InGaP2 [P3m1] was studied in DFT-PBEsol, where its volume equals 22.6 Å³ per atom.
Within DFT-PBEsol, a (110) slab of TaW2Mo2 [I4/mmm, no. 139] (film thickness 9.0 Å) is found to have an electronic density of states near the Fermi level (within about 0.2 eV) of 0.737 states/eV per atom.
An ultrathin sheet of InS (indium monosulfide) [P6_3/mmc, no. 194] (2-layer) was studied in HSE06@PBE, where its computed E_g^dir equals 2.131 eV. In the lab, bulk InS (orthorhombic, Pnnm) shows a smallest direct gap of 2.58 eV (single crystal, 10 K, optical absorption).
The (100) surface of GaSb [I-4m2] (21.8 Å film) was studied in DFT-PBEsol, where its work function Φ equals 4.29 eV. In the lab, GaSb (F-43m) shows a work function of 4 eV (single crystal, (100) face, p-type).